First-principles data

Crystal, Space group, System, Theory, Remark, Result, experiment
BaMg12Cd3Te16, I-43m, -, HSEsol, -, calculated energy gap 2.82 eV, -
La2CoGaO6, R-3, -, r²SCAN+rVV10, -, magnetization M 0.00 μB per atom, -
Sr3ZnON2, P4/mmm, -, DFT-HSE06, -, calculated energy gap 1.84 eV, -
M'-LuTaO4, P2/c, -, an optimally tuned hybrid (PBE-based), -, tuned short-range exact-exchange mixing parameter 25.8 %; position variance ⟨r²⟩ − ⟨r⟩² of the tuning Wannier function 1.10 Å², -
TaTi₅C₃, C2/m, Cᵢ, DFT-r2SCAN, -, binding energy (BE) of one additional C atom 0.95 eV; change in cell volume induced by one extra carbon atom 2.1 Å3; net cell magnetic moment change ΔM for one added C atom 0.00 μ_B, -
PuMg₃N₄, P2/c, -, DFT-r2SCAN, -, formation energy from the elements -1.04 eV per atom, -
Sn₃Be₈TaSi₄As₁₆, I4̄, -, DFT-r2SCAN, -, average volume per atom 20.5 Å^3/atom, -
SnPd₂Sr₂(100) slab, C2/c, -, r²SCAN+rVV10, -, work function 2.63 eV, -
W₂₃AuN₄₈, P1, -, DFT-r2SCAN, -, average volume per atom 20.2 Å^3/atom, -
Al₂PtHf₆(0001) slab, P6̄2m, -, the study of adsorption in HSE06 (starting from r²SCAN's structures), on one of two sides that nearly tie, HSE06 adsorption energy of CO -2.976 eV, -
Ba11Sr4YO16, I4/mmm, -, r²SCAN0, -, average volume per atom 19.4 Å^3/atom, -
ZnMg₂LaP₃, P6₃/mmc, -, DFT-HSE06, -, calculated direct band gap 2.05 eV; calculated band gap in the presence of spin-orbit coupling 1.11 eV; density 3.61 g/cm³; energy relative to the most stable decomposition products -11 meV per atom, -
La7Ru3, Pnma, (121) surface, r²SCAN+rVV10, -, surface energy γ 0.93 J m⁻², -
BeZnS₂(011̄8) slab, R3m, -, DFT-r2SCAN, -, surface energy γ 0.55 J m⁻², -
NiHf₄Ge₄(112) slab, C2/m, NSP calculation, DFT-r2SCAN, -, work function 4.30 eV, -
Fe₂NdGe₂, I4/mmm, -, DFT-r2SCAN, 4f moments left out, maximum atomic magnetic moment μ_max 2.82 μ_B; saturation magnetic polarisation Js 0.71 T; absolute value of the spin polarization at EF 28 %; energetic preference for ferromagnetism over the lowest-lying alternative ordering 22 meV per magnetic atom, "saturation moment per atom 0.64 μB (in a saturating field, along c, 2 K, SQUID magnetisation at 55 kOe)"
RuNiLaB₂, I4̄m2, -, DFT-r2SCAN, -, bulk modulus B 133 GPa, -
rocksalt RbBr, Fm3̄m, -, r²SCAN+rVV10, -, density 3.42 g/cm³; energy relative to the most stable decomposition products -312 meV per atom; energy of cohesion 3.14 eV per atom, "density 3.35 g/cm³ (cubic, 298 K), cohesive energy 139.3 kcal/mol"
Au₅Li₆Na, Immm, -, DFT-r2SCAN, -, magnetization M 0.00 μB per atom, -
Zn₁₁CoY, C2/m, -, r²SCAN+rVV10, -, elongation of the Wulff shape 1; ECS flatness 1.058; ⟨γ⟩_Wulff 1.46 J m⁻²; E_f of a 5 nm nanoparticle -0.030 eV per atom; sphericity of the Wulff shape 0.96, -
Ti₅Te₄, I4/m, -, DFT-r2SCAN, -, maximum atomic magnetic moment μ_max 1.19 μ_B; saturation magnetic polarisation Js 0.00 T; absolute value of the spin polarization at EF 0.00 %; energetic preference for ferromagnetism over the lowest-lying alternative ordering -52 meV per magnetic atom, -
MgCdSe2, Pna21, -, DFT-HSE06, -, calculated direct band gap 2.58 eV; calculated band gap in the presence of spin-orbit coupling 2.45 eV; density 4.43 g/cm³; energy relative to the most stable decomposition products 2 meV per atom, -
CdZn3S4, P-43m, -, DFT-r2SCAN, -, rigidity modulus 29 GPa; E 77 GPa, -
ZnAg₂SiS₄, Pc, "neutral v_S, S-rich growth conditions", r²SCANh, -, ΔEf 2.69 eV, -